Computed values

## Co3Pd9Te8 in C2
DFT (r2SCAN) results
volume: 21.0 Å³ per atom

## hexagonal Cu3P, (21-30) surface plane
r²SCAN+rVV10 results
remark: perhaps lowered by a distortion
surface energy: 1.15 J/m²

## CuNiF8 in C2
DFT (r2SCAN) results
formation energy: -1.37 eV per atom

## Cu2PtGe in No. 123, nonmagnetic calculation
DFT (r2SCAN) results
calculated band gap: 0.00 eV

## Ba2ZnUO6 in Fm-3m
DFT (r2SCAN) results
bulk modulus: 122 GPa

## Y2MoN4 in No. 139
DFT (r2SCAN) results
net magnetic moment: 0.00 μB per atom

## SrScCoRuAg in No. 1
DFT (r2SCAN) results
density: 6.18 g/cm³
energy above competing phases: 58 meV/atom
cohesive energy: 4.22 eV/atom
states at Fermi level: 0.70 per eV per atom

## Cu2HfO3 in No. 185
DFT (r2SCAN) results
net magnetic moment: 0.00 μB per atom

## Ca2ZrS4 in Cmmm
r²SCAN+rVV10 results
density: 2.88 g/cm³
energy above competing phases: 9 meV/atom
cohesive energy: 5.43 eV/atom

## GeN in No. 156
DFT (r2SCAN) results
formation energy: 0.05 eV per atom

## SrCaSi in Pnma
DFT (r2SCAN) results
volume: 33.7 Å³ per atom
experiment: volume 30.63 Å³/atom (diffraction)

## ScNi5 in P6/mmm, (20-21) surface
DFT (r2SCAN) results
surface energy: 2.18 J/m²